DFT results

As measured, CdI2 (P63mc) has a smallest direct gap of 3.8 eV (at an unstated temperature, by optical reflectivity, on a single crystal). According to r2SCAN+D3(BJ), a 2D sheet of trigonal cadmium(II) iodide (CdI₂) (P3̄m1, #164) (1 layer) has a calculated lowest direct band-gap energy E_dir of 3.139 eV.

At the mBEEF level, the (112̄0) surface plane of trigonal SrPtPdO₆ (P312, #149) (5.2 Å film) shows a calculated lowest direct band-gap energy E_dir of 0.658 eV.

According to HISS, the (112̄0) surface plane of trigonal SrCu₂Se₂ (P3̄m1, #164) (10.3 Å film) has a calculated lowest direct band-gap energy E_dir of 2.221 eV.

According to sX-LDA, the (101) surface of Rb2PdBr4Cl2 (I4/mmm) (17.6 Å film) has a calculated lowest direct band-gap energy E_dir of 1.437 eV.